Calculated properties

Formula; Space group; Method; V/N [Å3/atom]; experimental value
Li2CdPb; F-43m, #216; PBE+D3(BJ); 20.1; volume = 19.97 Å³/atom (diffraction)
SrFeNS2; P4/mmm, #123; DFT (PBE); 17.1; -